First-principles data

At the HSEsol level, Janus SnSSe shows a theoretical band gap of 1.4 eV. In experiments on SnSSe (alloy, P-3m1), the band gap is 1.59 eV (nanostructure, diffuse reflectance).